Computed values

Task: estimate the DFT (LDA) result for NiMnP (P-62m, #189) ((0001) in-plane biaxial strain of +3%).
Answer: mean atomic volume 10.9 Å³/atom

As measured, unstrained HgTe (F-43m) has a volume of 33.70 Å³/atom (diffraction).
Q: What does BLYP give for wurtzite mercury telluride ((11-20) in-plane biaxial strain of +2.4%)?
A: The mean atomic volume is 41.5 Å³/atom.

Task: estimate the DFT (PBEsol) result for TiGeO4 (Cmmm).
Answer: mean atomic volume 9.9 Å³/atom

Q: What does DFT (PBE) give for ZnCdSeTe (P3m1, #156) (-3% [1-100] uniaxial strain)?
A: The mean atomic volume is 29.1 Å³/atom.

Q: What does DFT (PBE) give for Pd8PI (P-4, #81)?
A: The mean atomic volume is 16.6 Å³/atom.

Task: estimate the rev-vdW-DF2 result for W2S3Se (P-6m2, #187) (ordered P-6m2 structure with 20% unlike-atom pairs).
Answer: mean atomic volume 18.7 Å³/atom

Experiment gives PbF2 (Fm-3m) a volume of 18.02 Å³/atom (diffraction).
Q: What does DFT (PBE) give for PbF2 (Fm-3m)?
A: The mean atomic volume is 17.9 Å³/atom.

In the lab, unstrained MnNi (P4/mmm) shows a volume of 11.89 Å³/atom (diffraction).
Task: estimate the MEAM (force field) result for MnNi (P4/mmm, #123) (-0.75% [001] uniaxial strain).
Answer: mean atomic volume 11.7 Å³/atom

Task: estimate the GFN1-xTB (tight binding) result for SnSiGe2 (R3m, #160).
Answer: mean atomic volume 25.3 Å³/atom

Q: What does DFT (LDA) give for Sn2CuCo (P-6m2, #187) (-3% [11-20] uniaxial strain)?
A: The mean atomic volume is 16.8 Å³/atom.

Task: estimate the DFT (PBEsol) result for Al6Ru3Ti (Amm2, #38) (P = 5 GPa).
Answer: mean atomic volume 13.6 Å³/atom

Task: estimate the DFT (LDA) result for KCsTe (F-43m, #216).
Answer: mean atomic volume 48.2 Å³/atom

Q: What does DFT (PBEsol) give for InScN2 (P4/mmm, #123) (-1.5% [100] uniaxial strain)?
A: The mean atomic volume is 11.8 Å³/atom.

As measured, AgNbO3 (Pbcm) has a volume of 12.15 Å³/atom (292 K, diffraction).
Q: What does MACE-MPA-0 (machine-learned potential) give for silver niobate (AgNbO3) (R-3, #148)?
A: The mean atomic volume is 14.3 Å³/atom.

Q: What does SevenNet-l3i5 (machine-learned potential) give for Al2GaB2N5 (R3m, #160) (-2.4% [0001] uniaxial strain)?
A: The mean atomic volume is 8.8 Å³/atom.

Task: estimate the SevenNet-0 (machine-learned potential) result for KB2C6 (Amm2, #38) (+0.5% [010] uniaxial strain).
Answer: mean atomic volume 14.1 Å³/atom